{"compound": "monoclinic GdAgSeS", "space_group": "P2_1, No. 4", "method": "r2SCAN shifted to the HSE06 gap", "calculated optical absorption onset relative to E_g [eV]": 0.52, "direct absorption edge (α = 10 μm⁻¹) [eV]": 2.88, "optical absorption coefficient for vertical transitions at a wavelength of 589 nm [per μm]": 0.054, "photovoltaic efficiency limit of a 0.5 μm film from direct optical transitions [%]": 10.7}
{"compound": "orthorhombic NiCoVS4", "space_group": "Imma, No. 74", "method": "DFT-r2SCAN", "D(E_F) [per eV per atom]": 0.64}
{"compound": "tetragonal Hg2Cd", "space_group": "I4/mmm, No. 139", "method": "DFT-r2SCAN", "ΔH_f [eV atom⁻¹]": 0.01}
{"compound": "tetragonal BiNiIrO6", "space_group": "P4_2nm, No. 102", "method": "r2SCAN+U", "calculated V(∂E_g^dir/∂V) [eV]": -6.20, "log-log slope of magnetic moment versus volume": 0.37, "bulk modulus B [GPa]": 167}
{"compound": "wurtzite ZnO", "space_group": "P6_3mc, No. 186", "method": "DFT-r2SCAN", "Zn-site V_zz [×10²¹ V/m²]": 0.50, "asymmetry parameter η of the Zn EFG tensor": 0.00, "Zn quadrupolar coupling constant C_Q (absolute value) [MHz]": 1.48, "maximum zinc nuclear quadrupole resonance (NQR) frequency [MHz]": 0.445, "O-site V_zz [×10²¹ V/m²]": -0.154, "asymmetry parameter η of the O EFG tensor": 0.00, "expt.": "quadrupole coupling = 2.406 MHz (for Zn, for ⁶⁷Zn, at 296 K, by nuclear magnetic resonance, on a single crystal)"}
{"compound": "monoclinic Li2PuSbSe4", "space_group": "P2/m, No. 10", "method": "DFT-r2SCAN", "effective mass of holes at 20° to the c-axis [m_0]": 0.29, "hole effective mass at 20° from the normal to the bc plane [m_0]": 0.90, "effective hole mass parallel to b [m_0]": 1.2}
{"compound": "tetragonal ErFe4Al8", "space_group": "I4/mmm, No. 139", "method": "DFT-r2SCAN", "rigidity modulus [GPa]": 90.2, "elastic modulus [GPa]": 217, "ν": 0.20, "ρ [g cm⁻³]": 5.35, "bulk modulus B [GPa]": 121, "Ranganathan–Ostoja-Starzewski anisotropy index": 0.28}
{"compound": "monoclinic Ca2Sc3Sn4", "space_group": "P2_1/c, No. 14", "method": "DFT-r2SCAN", "compression modulus [GPa]": 60}
{"compound": "hexagonal Nb4CP2", "space_group": "P-62m, No. 189", "method": "DFT-r2SCAN", "electron occupation of the 4d subshell per niobium atom": 4.3, "barycentre of the filled part of the Nb 4d band referenced to the Fermi energy [eV]": -3.28, "electron occupation of the 2p subshell per carbon atom": 3.2, "barycentre of the filled part of the C 2p band referenced to the Fermi energy [eV]": -4.62, "electron occupation of the 3p subshell per phosphorus atom": 3.5, "barycentre of the filled part of the P 3p band referenced to the Fermi energy [eV]": -4.74}
{"compound": "trigonal SrPdTeO6", "space_group": "P312, No. 149", "method": "DFT-r2SCAN", "ab-plane effective electron mass [m_0]": 2.2, "m_e*[001] [m_0]": 6.7}
{"compound": "monoclinic Sc2PdO", "space_group": "C2/m, No. 12", "method": "DFT-r2SCAN", "bare plasma frequency ω_pl [eV]": 2.78, "Fermi velocity v_F (rms) [×10⁵ m/s]": 3.09, "product of resistivity and mean free path [×10⁻¹⁶ Ω m²]": 22.0, "smallest intraband plasma frequency [eV]": 1.95, "Drude plasma energy (maximum over directions) [eV]": 3.45, "resistivity × MFP along the best axis [×10⁻¹⁶ Ω m²]": 16.5}
{"compound": "orthorhombic Cu5AuAl2", "space_group": "Pbam, No. 55", "method": "DFT-r2SCAN", "calculated band-gap energy (incl. SOC) [eV]": 0.00}
{"compound": "triclinic MgMn4Si8O22", "space_group": "P1, No. 1", "method": "r2SCAN+U", "compression modulus [GPa]": 75}
{"compound": "cubic Ho4Rh7Ge6", "space_group": "Im-3m, No. 229", "method": "DFT-r2SCAN", "remark": "metallic, and in good metals electrons carry most of the heat", "electronic thermal conductivity from the Wiedemann–Franz law at 300 K [W m⁻¹ K⁻¹]": 14, "K/G": 1.73, "longitudinal wave speed c_L [km s⁻¹]": 5.03, "shear wave velocity [km s⁻¹]": 2.87, "Debye sound velocity v_D [km s⁻¹]": 3.19, "T_Debye [K]": 370, "κ_L,min [W m⁻¹ K⁻¹]": 0.91}
{"compound": "monoclinic NbPd6Pt2", "space_group": "C2/m, No. 12", "method": "DFT-r2SCAN", "electron occupation of the 4d subshell per niobium atom": 3.9, "barycentre of the filled part of the Nb 4d band referenced to the Fermi energy [eV]": -3.46, "electron occupation of the 4d subshell per palladium atom": 9.3, "barycentre of the filled part of the Pd 4d band referenced to the Fermi energy [eV]": -2.84, "electron occupation of the 5d subshell per platinum atom": 8.9, "barycentre of the filled part of the Pt 5d band referenced to the Fermi energy [eV]": -3.30}
{"compound": "orthorhombic Ir2Zn3Al8", "space_group": "Cmmm, No. 65", "method": "DFT-r2SCAN", "imaginary part of the interband dielectric function at 3 eV": 15, "imaginary part of the interband dielectric function at 5 eV": 9.9}